Computed values

| Crystal | Space group | System | Theory | Volume [Å³ per atom] | observed |
|---|---|---|---|---|---|
| β-quartz GeO2 | P6_222, no. 180 | external pressure of 3 GPa | PET-OMat-S (machine-learned potential) | 16.2 | GeO2 (P42/mnm) at ambient pressure: volume 9.23 Å³/atom (diffraction) |
| rocksalt AgBr | - | -1% isotropic strain within the (111) plane | AM05 | 23.4 | unstrained AgBr (Fm-3m): volume 24.07 Å³/atom (diffraction) |
| ilmenite-type ZnGeO3 | - | [1-100] axis strained uniaxially by -1% | GGA-PBE | 10.3 | - |
| Pb2HfRuO6 | P4/mmm, no. 123 | - | GGA-PBEsol | 13.0 | - |
| Cd3ZnSe4 | Cm | - | GGA-PBE | 28.0 | - |
| KLiNb2O6 | R32, no. 155 | external pressure of 4 GPa | GGA-PBEsol | 11.6 | - |
| Sb2S2Te | I4/mmm | at 2 GPa | GGA-PBEsol | 23.8 | - |
| WMoS2Se2 | Cm | +1% biaxial strain in the (100) plane | PBE+D3(BJ) | 18.8 | - |
| In2SiGeO7 | Cm | - | GGA-PBEsol | 12.5 | - |
| Nd2NiO4 | I4/mmm, no. 139 | -2% isotropic strain within the (110) plane | rigid-ion Morse (force field) | 13.6 | unstrained Nd2NiO4 (I4/mmm): volume 12.96 Å³/atom (diffraction) |
| Sn2NbTiO6 | I4mm | +3% biaxial strain in the (001) plane | GGA-PBEsol | 13.0 | - |
| Ca2CuO2Cl2 | I4/mmm, no. 139 | - | MACE-MPA-0 (machine-learned potential) | 16.9 | volume 15.99 Å³/atom (diffraction) |
| antiperovskite Y3TlC | Pm-3m, no. 221 | - | SCAN | 23.4 | - |
| TiGe | F-43m, no. 216 | - | GGA-PBE | 24.9 | - |
| WMoS4 | P-6m2, no. 187 | - | LDA | 16.8 | - |
| SiGe | R-3m, no. 166 | +2% isotropic strain within the (0001) plane | Tersoff (force field) | 21.9 | - |
| MnPdNi6 | P4/mmm, no. 123 | - | GGA-PBE | 11.8 | - |
| HfNbSiGeO8 | Cm, no. 8 | - | GGA-PBE | 11.9 | - |
| 2H-SiC | P63mc | +2.4% uniaxial strain along [1-100] | GFN1-xTB (tight binding) | 11.5 | unstrained SiC (P63mc): volume 10.34 Å³/atom (diffraction) |
| InGa3Se4 | P3m1, no. 156 | -2% isotropic strain within the (0001) plane | r2SCAN+rVV10 | 25.0 | - |
| Ga2NP | P3m1 | P3m1 order with 50% unlike pairs | GGA-PBE | 16.1 | - |
| CoF2 | P42/mnm | +1.6% biaxial strain in the (001) plane | r2SCAN+rVV10 | 11.6 | unstrained CoF2 (P42/mnm): volume 11.68 Å³/atom (diffraction) |
| 1T-PdTe2 | - | - | GGA-PBE | 25.1 | volume 23.90 Å³/atom (113 K, diffraction) |
| ZnTe | - | - | PET-MAD-S 1.6 (machine-learned potential) | 28.5 | volume 28.08 Å³/atom (diffraction) |